Calculated properties

According to r2SCAN, MgIr$_2$S$_4$ (No. 227) has a bulk modulus of 116 GPa.
According to r2SCAN, SmPd5Ag2 (I4/mmm, #139) has a phonon-limited resistivity at 300 K along the best direction in r2SCAN of 9.17 μΩ cm, a ratio of the highest to the lowest resistivity by direction in r2SCAN of 1.07, a phonon-limited resistivity at 77 K by Ziman's formula in r2SCAN of 1.79 μΩ cm, a rise of the phonon-limited resistivity with temperature at 300 K in r2SCAN of 0.349 % per K, a Drude lifetime of the electrons at 300 K in r2SCAN of 34.9 fs and a plasma energy in r2SCAN of 3.86 eV.
According to anisotropic Eliashberg theory in PBEsol, Li$_2$Pd$_2$H$_3$ (No. 123) has a superconducting temperature by anisotropic Eliashberg theory of 2.2 K.
According to Boltzmann equation in PET-MAD, on a structure that the potential relaxed and DFT didn't, Te$_5$S (No. 5) (temperature: 300) has a share of the lattice thermal conductivity that is tunnelling between modes at 300 K by the Boltzmann equation in a learned potential of 7.17 %, a share of the heat-carrying phonons' scattering that is by four-phonon collisions at 300 K by the Boltzmann equation in a learned potential of 9.6 %, a free path beyond which half of the heat is carried at 300 K by the Boltzmann equation in a learned potential of 11.8 nm, a lattice thermal conductivity along a at 300 K by the Boltzmann equation in a learned potential of 0.89 W/(m K), a lattice thermal conductivity along b at 300 K by the Boltzmann equation in a learned potential of 0.53 W/(m K) and a lattice thermal conductivity along c at 300 K by the Boltzmann equation in a learned potential of 1.27 W/(m K).
At the r2SCAN+rVV10 level, a (101) slab of Zr$_5$SnTe$_2$ (No. 140) shows a surface energy of 1.3 J/m².
According to r2SCANh, LiZn$_2$AlS$_4$ (No. 82) has a magnetic moment of 0.0 μB per atom.
At the r2SCAN+rVV10 level, NiSc2RuTe2 (I-42d) shows a density of 7.16 g/cm³, an energy above competing phases of 91 meV/atom and a cohesive energy of 5.03 eV/atom.
At the r2SCAN+rVV10 level, NiSeS (No. 156) shows a bulk modulus of 63 GPa.
At the HSE06 level, LiGeBO$_3$ (No. 173) (remark: without LO-TO splitting) shows a highest zone-center phonon of 1264 cm⁻¹.
According to r2SCAN, a (10$\bar{1}$3) slab of CaCu$_2$Si (No. 194) has a surface energy of 1.1 J/m².
According to r2SCAN, a (110) slab of TiAuTl (No. 216) (remark: may be polar) has a surface energy of 1.1 J/m².
At the r2SCAN level, the (110) surface of HfTiNb4 (P4/mmm) shows a work function of 4.5 eV.
In the lab, Ag2ZnSiS4 (Pc) shows an optical gap of 3.28 eV (at an unstated temperature, by diffuse reflectance spectroscopy). According to r2SCAN, Ag2ZnSiS4 (Pc) has a calculated band gap of 2.2 eV.
According to r2SCAN+rVV10, PdPt$_3$In$_4$ (No. 146) has a magnetic moment of 0.0 μB per atom.
At the r2SCAN+rVV10 level, MoAsTe$_2$ (No. 164) shows a shear modulus of 27 GPa and a Young's modulus of 65 GPa.
According to r2SCAN, Lu$_2$TiO$_5$ (No. 63) has a magnetic moment of 0.0 μB per atom.